Simulation summary

AM05 predicts that BaSe (R3m) has a V/N of 35.5 Å3/atom. When BaSe (Fm-3m) is measured, the volume is 35.94 Å³/atom (diffraction). GGA-PBEsol gives Y2Zn4AlGa3 (C222) a D(E) averaged from about 0.4 eV below to about 0.4 eV above E_F of 0.250 states/eV per atom, a G_VRH of 52.11 GPa, a Young's modulus E in the Hill approximation of 130.6 GPa, a highest Γ-point phonon frequency of the simulation cell of 300.2 cm-1, a ΔH_mix relative to YZn2Ga2 (I4/mmm) and YZn2Al2 (I4/mmm) of -1.230 meV per atom and a ν_VRH of 0.253. WC predicts that Ga4Cd (C2/m) has a D(E) averaged from about 0.2 eV below to about 0.2 eV above E_F of 0.348 states/eV per atom, a free-carrier plasma energy averaged over all directions of 7.531 eV and a product of resistivity and electron mean free path, averaged over directions of 10.41 10⁻¹⁶ Ω m². GGA-PBEsol gives NaCd2GaSe4 (Pmn2_1) an electron band mass of 0.12 mₑ. rev-vdW-DF2 predicts that IrCu2Al3 (P-3m1) has a computed band gap E_g of 0.00 eV. v2-sregTM gives Mn3FeAl4 (P4/mmm) (-1.5% (110) biaxial strain) a D(E) averaged from about 0.2 eV below to about 0.2 eV above E_F of 0.568 states/eV per atom, a spin polarization P close to the Fermi level of -59.50 % and a maximum local spin moment of 2.050 μB. r2SCAN+D3(BJ)-ATM gives RbK3Po2 (P-4m2) a static dielectric constant of 5.7. GGA-PBEsol predicts that Ba2Bi3 (Immm) (-2% (001) biaxial strain) has a V/N of 36.4 Å3/atom. In the lab, unstrained Ba2Bi3 (Immm) shows a volume of 38.43 Å³/atom (293 K, diffraction). r²SCAN gives Cu2CdSiSe4 (Pmn2_1) (uniaxially strained by +2% along [100]) (remark: without LO-TO splitting) a highest Γ-point phonon frequency of 408 cm-1. GGA-PBEsol gives RbCa2O6I (R-3) (remark: doubtful) a hole effective mass m_h* harmonically averaged over directions of 4.287 mₑ. GGA-PBEsol predicts that HfTaNb (P3m1) has a product of resistivity and electron mean free path, averaged over directions of 8.072 10⁻¹⁶ Ω m², a ρ_0λ within the basal plane of 9.796 10⁻¹⁶ Ω m², a product of resistivity and electron mean free path along the c direction of 5.972 10⁻¹⁶ Ω m², a ν_VRH of 0.362, a longitudinal wave speed c_L in a polycrystal of 4.088 km s⁻¹ and a polycrystalline shear wave velocity of 1.899 km s⁻¹. MS1 gives RuCo2Al3 (P4/mmm) a V/N of 12.0 Å3/atom. rVV10 predicts that MgThI4Br2 (C2/m) has a V/N of 39.6 Å3/atom. DFT-LDA predicts that CsKPbF6 (P3m1) has a formation energy from the elements of -2.60 eV/atom. GGA-PBEsol predicts that Ag2In2S3Se (C2) has a V/N of 24.6 Å3/atom. HSE predicts that ZrZn5 (Cmmm) has a bulk modulus K of 90 GPa. GGA-PBEsol predicts that Rb4H3Cl (Pm-3m) has a V/N of 29.9 Å3/atom. MACE-MPA-0 (machine-learned potential) predicts that ZnZr3N (Pmmm) has a V/N of 17.7 Å3/atom. DFT-LDA gives ZrMoZn4 (F-43m) (+0.5% (111) biaxial strain) a D(E) averaged from about 0.2 eV below to about 0.2 eV above E_F of 0.478 states/eV per atom, an E_strain of 0.740 meV per atom and an average in-plane normal stress (+ tensile, − compressive) of 1.514 GPa. r²SCAN predicts that ReO3 (P4/mmm) has an electrical resistivity at 300 K of 5.9 μΩ cm. Experiment gives ReO3 (Pm-3m) a resistivity of 10 μΩ cm (300 K). HLE17 gives HfAuAl (F-43m) an electron band mass of 0.27 mₑ. HSE06+D3 predicts that BeS (P-3m1) (-2% (0001) biaxial strain) has a computed smallest valence-to-conduction band gap at the same k-point of 5.979 eV, an E_strain of 9.193 meV per atom and an average in-plane normal stress (+ tensile, − compressive) of -4.784 GPa. BLYP+D3(BJ) predicts that RbNaZnS2 (C2/c) has a computed smallest valence-to-conduction band gap at the same k-point of 2.650 eV. GGA-PBEsol predicts that ScAg (Cmcm) has a formation energy from the elements of -0.26 eV/atom. In experiments on ScAg (Pm-3m), the formation enthalpy is -52.5 kJ/mol.